Computed values

[DFT (PBE)] orthorhombic barium metaplumbate, +2.4% biaxial strain in the (001) plane, other dimensions held (remark: doubtful): elastic strain energy = 11.33 meV per atom
[DFT (PBE)] RbCs4F3Br2 (P4/mmm): formation enthalpy = -2.2 eV atom⁻¹
[PBE+D3(BJ)] ordered InAs0.75P0.25 (P-43m): V/N = 28 Å³ per atom
[PBE+D3(BJ)] ZrSnSe4 (P2/m), +3% biaxial strain in the (100) plane: calculated band gap = 0.0 eV
[GFN1-xTB (tight binding)] ordered Ga1.5Al0.5O3 (R3): V/N = 10 Å³ per atom
[r2SCAN meta-GGA] Hf2Zr3Ti3Si8 (Pmm2), at 12 GPa: near-Fermi-level density of states (DOS, window half-width ≈ 0.4 eV) = 0.473 states/eV per atom
[r2SCAN meta-GGA] Y3Hf3CoHg2 (Amm2), -0.8% uniaxial strain along [010]: near-Fermi-level density of states (DOS, window half-width ≈ 0.2 eV) = 1.160 states/eV per atom
[PBE+D3(BJ)] ordered GaSe0.5S0.5, freestanding sheet (remark: doubtful): IP = 6.2 eV
[PET-OMat-S (machine-learned potential)] CaMg2Sb2 (P-3m1) (remark: without LO-TO splitting): top zone-centre optical mode = 238 cm-1
[DFT (PBEsol)] LiVF4 (I41/a), spins ferromagnetic: formation enthalpy = -2.8 eV atom⁻¹
[r2SCAN meta-GGA] MgNiFe4O8 (R3m), -2.4% biaxial strain in the (0001) plane (remark: not the ground state): magnetization M = 1.6 Bohr magnetons per atom; vs measured: MgNiFe4O8 (alloy, Fd-3m): saturation moment per atom = 0.2132 μB (nanostructure, 5 K, SQUID saturation magnetization)
[PET-OMat-S (machine-learned potential)] MoPdGe (P-62m), +1.5% biaxial strain in the (10-10) plane: V/N = 16 Å³ per atom